At the DFT (r2SCAN) level, InCsBr₃ [Imm2] shows a cell length a of 9.326 Å, a unit-cell edge length b of 14.79 Å, a lattice parameter c of 6.521 Å, a crystal density of 3.600 g/cc, a mean distance to the closest neighbouring atom of 2.802 Å and a shortest Cs–neighbor distance in the first coordination shell of 3.654 Å. According to DFT (PBEsol), Ca₃SSe₂ [Immm] has a hole effective mass mh* harmonically averaged over directions of 0.436 mₑ, a G_VRH of 36.95 GPa, a modulus of elasticity (Hill average) of 90.54 GPa, a Hill-averaged Poisson ratio of 0.225 and a longitudinal acoustic velocity (polycrystalline average) of 5.427 km s⁻¹. According to bond-order (force field), CdSe (cadmium selenide) [P4₂/mnm] has a lowest optical phonon frequency at Γ (imaginary shown as negative) of 23.16 1/cm. According to DFT (r2SCAN), BaSi₆N₈O [Imm2] (6 GPa) has a cell length a of 8.013 Å, a unit-cell edge length b of 9.643 Å, a lattice parameter c of 4.786 Å, a crystal density of 3.896 g/cc, a mean distance to the closest neighbouring atom of 1.738 Å and a shortest Ba–neighbor distance in the first coordination shell of 2.790 Å. As measured, BaSi6N8O (Imm2) has a = 8.063, b = 9.665, c = 4.831 Å (X-ray diffraction, on the paper's own axes). According to HSE06+D3(BJ), 1T-hafnium diselenide [P3̄m1] ([11̄00], [112̄0] shear strain component = +3.6%) has a theoretical bandgap of 1.0 eV. In the lab, unstrained HfSe2 (CdI2 type, P-3m1) shows a band gap of 1.13 eV (indirect, optical absorption). At the DFT (r2SCAN) level, Zn₂Mg₃PbSe₆ [Cm] shows an avg. distance from Mg to its 4 NNs of 2.615 Å. According to r2SCAN-L, Cu₇Si [Fm3̄m] (uniaxial [110] strain of +1%) has a volume of 12 Å^3/atom. At the hybrid DFT (HSE06) level, half-Heusler CdLiSb shows a ΔEf of -0.5 eV per atom. According to DFT (r2SCAN), Ti3MoAl2C2 [P3m1] has a theoretical bandgap of 0.0 eV. According to DFT (PBEsol), PtB (platinum monoboride) [Pnma] (lattice parameters set to NiB values) has a λep of 0.489 and a conduction-electron mean free path at 300 K of 7.621 nm. According to MACE-MPA-0+D3(BJ) (machine-learned potential), As₂Se₃ (arsenic triselenide) [C2/m] (uniaxial [010] strain of -0.5%) (remark: without LO-TO splitting) has a highest-frequency Γ mode without LO–TO splitting of 242 1/cm. According to WC, GaPdPt₂ [P4/mmm] has a theoretical bandgap of 0.0 eV. According to optB88-vdW, RuWTa₄ [P4/mmm] has a theoretical bandgap of 0.0 eV. According to DFT (PBEsol), NbHfAsP [P6̄m2] has an electronic DOS in a window of about ±0.2 eV centered on the Fermi energy of 0.431 states/eV per atom, a G_VRH of 90.02 GPa, a modulus of elasticity (Hill average) of 227.2 GPa, an elastic constant C11 of 240.4 GPa, an elastic constant C12 of 103.0 GPa and an elastic constant C13 of 123.1 GPa. At the PET-OMat-S (machine-learned potential) level, NiGe [P63/mmc] (on the lattice of NiSn) (remark: without LO-TO splitting) shows a highest-frequency Γ mode without LO–TO splitting of 214 1/cm. At the r2SCAN+D3(BJ) level, HfSr₂S₄ [Pbam] (uniaxial [010] strain of -1%) shows a theoretical lowest direct band-gap energy E_dir of 1.830 eV.